Computed values

[GGA-PBEsol] ScF3 (P6_3/mmc, no. 194): V/N = 9.8 Å³/atom [experiment: ScF3 (Pm-3m): volume = 16.15 Å³/atom (300 K, diffraction)]
[PET-OMat-S (machine-learned potential)] ScMo2AlIn3 (Fmm2): V/N = 19.5 Å³/atom
[PET-OMat-S (machine-learned potential)] HfZrTi2Pd4Cu4Al4 (I-42m, no. 121): V/N = 15.2 Å³/atom
[PET-OMat-S (machine-learned potential)] Mg4Pd3Cu (R-3m, no. 166): V/N = 16.1 Å³/atom
[N12] Zn3N2 (R-3c, no. 167): V/N = 11.1 Å³/atom
[r²SCAN] In3B2NAs4 (Imm2): V/N = 19.6 Å³/atom
[SCAN+rVV10] RbMgIrCl6 (P312, no. 149): V/N = 27.4 Å³/atom
[r²SCAN] CsZnInCl6 (P312, no. 149): V/N = 31.7 Å³/atom
[MACE-MPA-0 (machine-learned potential)] Mn2Ni4PtPd (Pmmm, no. 47), (001) biaxial strain, ε = +1.5%: V/N = 13.0 Å³/atom
[r²SCAN] K4NaLiB2P4 (Cm, no. 8), under 2 GPa pressure: V/N = 24.0 Å³/atom
[GGA-PBEsol] Mo2TiSiC4 (P3m1, no. 156): V/N = 12.0 Å³/atom
[GGA-PBEsol] Nb2TiMo (P4/mmm, no. 123): V/N = 16.6 Å³/atom
[GGA-PBEsol] GaVO4 (Cmcm), +0.75% uniaxial strain along [100]: V/N = 11.5 Å³/atom
[GGA-PBEsol] Mo5CoPd3Pt (Pmm2, no. 25): V/N = 14.3 Å³/atom
[TPSS] IrB2 (Pmmn, no. 59), under 20 GPa pressure: V/N = 8.9 Å³/atom
[optB88-vdW] VCuGa2 (P4/mmm): V/N = 13.9 Å³/atom
[GGA-PBEsol] CaZnO2 (P2_1/m, no. 11), under 2 GPa pressure: V/N = 12.3 Å³/atom
[GGA-PBEsol] Sc6CoSe2 (P-62m, no. 189): V/N = 18.8 Å³/atom
[rev-vdW-DF2] TiPt2SSe5 (P3m1, no. 156), (0001) biaxial strain, ε = +3%: V/N = 21.3 Å³/atom
[PET-MAD-S 1.6 (machine-learned potential)] WGeO4 (Pnna, no. 52), (001) biaxial strain, ε = -1%: V/N = 12.9 Å³/atom
[r²SCAN] Sr4ZnCdO6 (C2/m), at 6 GPa: V/N = 14.8 Å³/atom
[GGA-PBEsol] antiperovskite Ca3SnO (Pm-3m, no. 221), (110) biaxial strain, ε = -0.75%: V/N = 21.6 Å³/atom [experiment: unstrained Ca3SnO (Pm-3m): volume = 22.59 Å³/atom (diffraction)]
[PET-OMat-S (machine-learned potential)] TiIrO3 (R-3m, no. 166): V/N = 11.4 Å³/atom
[TM] Sr2SiO4 (I4/mmm, no. 139): V/N = 12.1 Å³/atom
[SevenNet-l3i5 (machine-learned potential)] AgPAsN (C2), C2 order with 36% unlike pairs: V/N = 18.6 Å³/atom
[PET-OMAD-S+D3(BJ) (machine-learned potential)] C6H4F4Br2P2 (P-1, no. 2), under 4.5 GPa pressure: V/N = 11.9 Å³/atom
[r²SCAN] Ni3O2 (Cmcm, no. 63): V/N = 10.5 Å³/atom
[GGA-PBEsol] Sr2Pt3LiBi4 (P-4m2, no. 115): V/N = 25.2 Å³/atom
[PET-OMat-S (machine-learned potential)] Zn4TeSSe2 (Cm), -1.2% uniaxial strain along [010]: V/N = 24.0 Å³/atom
[rev-vdW-DF2] Zr3SSe2Te3 (P3m1, no. 156): V/N = 27.2 Å³/atom
[r²SCAN] Ru3Ni2Cu (P4mm, no. 99): V/N = 12.4 Å³/atom
[HSE] Zr2Hf4TaMoGe4 (I4mm, no. 107): V/N = 18.7 Å³/atom